How well do first-principles methods describe ZrHg (P4/mmm)?

Volume
- calculated, r²SCAN: 21.35 Å³/atom
- calculated, r²SCAN+rVV10: 21.04 Å³/atom
- calculated, PBEsol: 20.57 Å³/atom
- calculated, rev-vdW-DF2: 21 Å³/atom
- calculated, MACE-MPA-0 (machine-learned potential): 21.52 Å³/atom
- calculated, PBE: 21.48 Å³/atom
- calculated, mBEEF: 20.89 Å³/atom
- calculated, LDA: 19.95 Å³/atom
- expt.: 20.65 Å³/atom (diffraction)

Lattice constant c
- calculated, r²SCAN: 4.257 Å
- expt.: 4.17 Å (tetragonal, AuCu type)

Lattice constant a
- calculated, r²SCAN: 3.155 Å
- expt.: 3.147 Å (diffraction)
- expt.: 3.15 Å (tetragonal, AuCu type)